Computed values

C5H6N2O4 [P-1], at 1.5 GPa | HSE06+D3 | calculated direct band gap 4.923 eV
MgCd2Zn3Te6 [Pmm2] | HSE06 | calculated direct band gap 1.964 eV
BiSF [P4/nmm], same cell size and shape as YSF | B3PW91 | calculated direct band gap 2.569 eV
CaCd2S3 [C2/m], same cell size and shape as CaMg2S3 | LDA | calculated direct band gap 1.677 eV
SrSi2-type BaSi2, (001) plane strained biaxially by +2.4% | GW (G0W0@r2SCAN) (remark: doubtful) | calculated direct band gap 0.327 eV [experiment: BaSi2 (Pnma): smallest direct gap 1.39 eV (film, 500 nm, 295 K, direct absorption edge from photocurrent spectrum)]
CsBe4As3 [P4/mmm] | r2SCAN+SOC | calculated direct band gap 1.009 eV
wurtz-stannite AgCd2GaS4, (001) plane strained biaxially by -1.5% | PBEsol+D3(BJ) | calculated direct band gap 0.966 eV [experiment: unstrained AgCd2GaS4 (orthorhombic, Pmn21): optical gap 2.15 eV (300 K)]
Li2CaMgI6 [R3] | r²SCAN | calculated direct band gap 4.229 eV
SbTeCl, freestanding sheet | LDA | calculated direct band gap 1.928 eV
LiBeP [P63/mmc] | GGA-PBEsol | calculated direct band gap 1.917 eV
thiourea (CH4N2S) [Pnma], at a pressure of 1.5 GPa | HSE06+D3 | calculated direct band gap 4.482 eV
Cd6Se5S [P-62m] | HSE06 | calculated direct band gap 0.947 eV
ZrHf2SeS5 [Cm] | r2SCAN+rVV10 | calculated direct band gap 1.770 eV
Ta3N5 [Cmcm], +4.5% shear strain between [001] and [010] | SCAN+rVV10 | calculated direct band gap 1.745 eV
C2H4N2S2 [P21/c] | GW (G0W0@r2SCAN) | calculated direct band gap 4.033 eV
Na2AlF5 [Immm] | mTASK | calculated direct band gap 11.74 eV
ZnPbO3 [R32] | r2SCAN+rVV10 | calculated direct band gap 0.205 eV
Ba6ZrO8 [Fm-3m] | evGW@r2SCAN | calculated direct band gap 4.274 eV
NaZn2AlSe4 [I-42m] | DD-PBE0 | calculated direct band gap 2.724 eV
W2Se3Te [P-6m2] | GGA-PBEsol | calculated direct band gap 0.853 eV
Li2MgSiS4 [I-4], (001) plane strained biaxially by +2% | AM05 | calculated direct band gap 3.607 eV
PNO2Br6 [C2/m] | HSE12 | calculated direct band gap 1.535 eV | hole eff. mass (directional harmonic avg.) 1.312 m_e
Sb2AsS2 [C2/m], (100) plane strained biaxially by +4.5%, remaining dimensions unchanged | HSE06+D3 | calculated direct band gap 0.914 eV | strain energy per atom 25.07 meV atom⁻¹ | mean biaxial stress (tension positive) 3.378 GPa
CaBiSbB2O7 [R3] | RS-DDH | calculated direct band gap 4.518 eV
K2Sb2SSe3 [P1], at a pressure of 8 GPa | HSE12s | calculated direct band gap 1.247 eV
ZrSnS2Se2 [P3m1], (0001) plane strained biaxially by +1.2% | HSE06@PBE | calculated direct band gap 2.160 eV
C22H18O2 [P-1], at 4 GPa | DD-PBE0 | calculated direct band gap 3.959 eV
Ga4Al4P5As3 [Pmm2] | mBJ | calculated direct band gap 2.215 eV
C5H10CdN4O4S2 [P212121], at a pressure of 2 GPa | DSH | calculated direct band gap 6.848 eV
Sr6As3P [Cm] | r2SCAN0 | calculated direct band gap 2.349 eV
AuCuO [P21/m], (100) plane strained biaxially by +1% | HSE06 | calculated direct band gap 1.511 eV
PbNa2GeO4 [I222], same cell size and shape as PbAg2GeO4 | r²SCAN | calculated direct band gap 3.358 eV